Calculated properties

With PBE, we obtain for Ge5Sn3 (P3m1) (-1.2% strain applied along the [0001] axis) a mean transverse strain ε_trans of 0.218 %.
With r2SCAN+rVV10, we obtain for 1T-TaSe2 (P-3m1) an atomic volume of 22.3 Å^3/atom. In the lab, TaSe2 (P63/mmc) shows a volume of 21.67 Å³/atom (diffraction).
Calculations on cubic RbCdF3 (Pm-3m) (keeping the CsCdF3 lattice) with GW (G₀W₀@PBE) yield a calculated E_g (direct) of 7.624 eV.
With r2SCAN+rVV10, we obtain for α-AuO2F6 (external pressure of 1.5 GPa) (remark: doubtful: the average over energy may be far from the value at the Fermi level itself, and can even change the other way) a mean density of states in a window of roughly ±0.2 eV centred on E_F of 0.734 states/eV per atom.
Calculations on rocksalt GaN (external pressure of 10 GPa) with PBEsol yield a calculated energy band gap of 0.77 eV. When GaN (P63mc) at ambient pressure is measured, the band gap is 3.3 eV (0 K, direct).
With PBE+D3(BJ), we obtain for Ta2WS6 (Cm) a min. W–1NN distance of 2.418 angstrom and a distance from W to its farthest first-shell neighbor of 2.422 angstrom.
Calculations on ScInN2 (R-3m) with PET-MAD-S 1.6 (machine-learned potential) yield a Voigt–Reuss–Hill shear modulus of 114.6 GPa, a Hill Young's modulus E_H of 287.2 GPa, a second-order elastic constant C11 of 386.5 GPa, a second-order elastic constant C12 of 110.0 GPa, a second-order elastic constant C13 of 94.79 GPa and a second-order elastic constant C33 of 373.9 GPa.
With r2SCAN+rVV10, we obtain for ScPbPBr2 (P-6m2) an a-axis lattice constant of 4.256 angstrom, a lattice parameter c of 11.62 angstrom, a density ρ of 4.035 g cm⁻³ and a nearest-neighbor distance averaged over all atoms of 2.828 angstrom.
Calculations on InAlSb2 (P-4m2) (+1.6% strain applied along the [001] axis) with r²SCAN yield a lowest ω_opt(Γ) (< 0 if imaginary) of 54.07 cm-1.
With PBEsol, we obtain for ilmenite-type ZnGeO3 (R-3) a density ρ of 6.229 g cm⁻³, a nearest-neighbor distance averaged over all atoms of 1.903 angstrom, an a-axis lattice constant of 4.984 angstrom and a lattice parameter c of 13.83 angstrom. Experiment gives it a = 4.957, c = 13.86 Å (ilmenite type, high-pressure phase).
Calculations on ZrMnSn2 (Pmm2) (ferromagnetic (001) sheets with alternating magnetization) with PBE yield a mean density of states in a window of roughly ±0.4 eV centred on E_F of 0.774 states/eV per atom, a maximum atom-resolved spin moment of 4.008 Bohr magnetons and an E − E_FM (FM-initialized reference) of 54.79 meV per Mn atom.
Calculations on PtS2 (P-3m1) with LDA yield an atomic volume of 16.5 Å^3/atom. In experiments on it, the volume is 18.26 Å³/atom (diffraction).
Calculations on PbSn3S4 (R-3m) (external pressure of 6 GPa) with PBE yield an atomic volume of 23.2 Å^3/atom.
Calculations on SnGeSeTe (R3m) (+1% biaxial strain in the (11-20) plane, other dimensions held) with LDA (remark: doubtful) yield a hole effective mass (harmonic mean over directions) of 0.170 m₀.
With revTPSS, we obtain for W2MoCrN4 (P3m1) (+2% biaxial (10-10) strain at constant perpendicular cell length) (remark: doubtful) a mean density of states in a window of roughly ±0.2 eV centred on E_F of 0.474 states/eV per atom.
Calculations on Mg6Sb3As (R-3m) (at 4 GPa) with r²SCAN yield a ΔV/V of -7.198 %.
Calculations on Y4Ga3AlN8 (P-4) with PBE (remark: doubtful) yield a hole effective mass (harmonic mean over directions) of 1.659 m₀.
With PET-OMat-S (machine-learned potential), we obtain for WCoPtNi (Pmmm) a formation energy of -0.04 eV atom⁻¹.
With PBE+U, we obtain for Mn2Fe2Ta2O9 (P-3c1) an atomic volume of 11.9 Å^3/atom.
With LDA, we obtain for RuWO5 (Amm2) ((100) biaxial strain, ε = -1.5%) (remark: doubtful: it includes the strain energy of another functional's geometry) a strain-induced change in total energy of 3.705 meV atom⁻¹.
Calculations on AgH4AsO4 (P2/m) with HSE06@PBE yield a calculated E_g (direct) of 3.087 eV.
With LDA, we obtain for Pd2InBi (Pmn21) a mean density of states in a window of roughly ±0.2 eV centred on E_F of 0.439 states/eV per atom.
With PET-OMAD-S (machine-learned potential), we obtain for TiVCo2 (Pmm2) ((001) biaxial strain, ε = -1.2%) a strain-induced change in total energy of 3.828 meV atom⁻¹ and a ⟨σ_∥⟩ (tension positive) of -4.393 GPa.
With MACE-MPA-0+D3(BJ) (machine-learned potential), we obtain for HfNiGe (F-43m) (+2% biaxial strain in the (001) plane) an atomic volume of 16.7 Å^3/atom.